Within hybrid DFT (HSE06), Ga2 O4 Sn1 in Ama2 is found to have a calculated widest gap near the Fermi level of 4.169 eV and a calculated gap between filled and empty levels of 4.169 eV.

Neutral Cs on the Rb site in C2 Cs1 Pt1 Rb1 in P3m1 (30-atom host supercell) was studied in hybrid DFT (HSE06), where its calculated widest gap near the Fermi level equals 1.947 eV and its calculated gap between filled and empty levels equals 1.947 eV.

Within PBE0, Ge4 Sn3 in Cm is found to have a calculated widest gap near the Fermi level of 0.424 eV and a calculated gap between filled and empty levels of 0.424 eV.

Within hybrid DFT (HSE06), a Hg-on-Al substitution (next to 1 As and 3 P) in ordered In0.5Al0.5P0.75As0.25 in P3m1 (1/8 substitution) is found to have a calculated widest gap near the Fermi level of 1.977 eV and a calculated gap between filled and empty levels of 0.000 eV.

A Li-on-Mg substitution (site 2 of 2) in Cd4 Mg2 Se1 Te5 in Pmm2 (1/4 substitution) was studied in hybrid DFT (HSE06), where its calculated widest gap near the Fermi level equals 1.865 eV and its calculated gap between filled and empty levels equals 0.000 eV.

Within hybrid DFT (HSE06), a Ru-on-Li substitution in ferroelectric lithium metatantalate (1/8 substitution) is found to have a calculated widest gap near the Fermi level of 3.092 eV and a calculated gap between filled and empty levels of 0.000 eV. In the lab, undoped LiTaO3 (R3c) shows a band gap of 4.7 eV.

Bi substituting for Se (site 3 of 4) in Cd5HgSe6 in R3 (1 in 12) was studied in hybrid DFT (HSE06) (remark: doubtful: a hybrid seldom loses a moment, so this one has probably kept a false state from its start), where its calculated widest gap near the Fermi level equals 0.357 eV, its calculated gap between filled and empty levels equals 0.000 eV, its net spin moment of the cell equals 0.000 μB and its largest spin moment on one atom equals 0.000 μB.

Within DFT (LDA), a S-on-O substitution (next to 2 Bi) in Bi6 Mo1 O12 in R-3 (1/24 substitution) (remark: doubtful: the cells may differ in a second way, such as a distortion that only some of them made, so their differences needn't come from the stated change) is found to have a calculated widest gap near the Fermi level of 1.980 eV and a calculated gap between filled and empty levels of 1.980 eV.

C1 Ge1 Si1 Sn1 in I212121 was studied in hybrid DFT (HSE06), where its calculated widest gap near the Fermi level equals 0.988 eV and its calculated gap between filled and empty levels equals 0.988 eV.

Within WC, a Sr-on-Mg substitution in wolframite-type magnesium tungsten oxide in P2/c (1/4 substitution) is found to have a calculated widest gap near the Fermi level of 3.389 eV and a calculated gap between filled and empty levels of 3.389 eV. Experimentally, MgWO4 (P2/c) has an optical gap of 4.17 eV (at an unstated temperature, by ultraviolet–visible spectroscopy, on a sample made by solid-state reaction).

ordered GeS0.375Se0.125Te0.5 in P1 was studied in vdW-DF3-opt2, where its calculated widest gap near the Fermi level equals 0.421 eV and its calculated gap between filled and empty levels equals 0.421 eV.

Within hybrid DFT (HSE06), a Sb-on-P substitution in Al7 As6 P1 in Cm (1/5 substitution) is found to have a calculated widest gap near the Fermi level of 2.082 eV and a calculated gap between filled and empty levels of 2.082 eV.